{"formula": "As2O3", "sg": "No. 9", "xc": "r²SCAN+D4", "atomic volume [Å³/atom]": 16.1, "experimental value": "As2O3 (P21/c): volume 15.41 Å³/atom (diffraction)"}
{"formula": "V2ZnC MAX phase", "xc": "DFT-r2SCAN", "atomic volume [Å³/atom]": 11.8}
{"formula": "Sr3Lu9O15N", "sg": "No. 6", "xc": "DFT-HSE06", "atomic volume [Å³/atom]": 13.7}
{"formula": "LiGdRh4B4", "sg": "F222", "xc": "DFT-r2SCAN", "atomic volume [Å³/atom]": 13.9}
{"formula": "Ba3SiTeS4", "sg": "No. 62", "xc": "HSEsol", "atomic volume [Å³/atom]": 29.3}
{"formula": "KLaNbMoO6", "sg": "No. 15", "xc": "DFT-r2SCAN", "atomic volume [Å³/atom]": 13.0}
{"formula": "Li2SiF6", "sg": "No. 150", "xc": "DFT-r2SCAN", "atomic volume [Å³/atom]": 9.6}
{"formula": "LaBeCl5", "sg": "P-1", "xc": "r²SCAN+rVV10", "atomic volume [Å³/atom]": 25.2}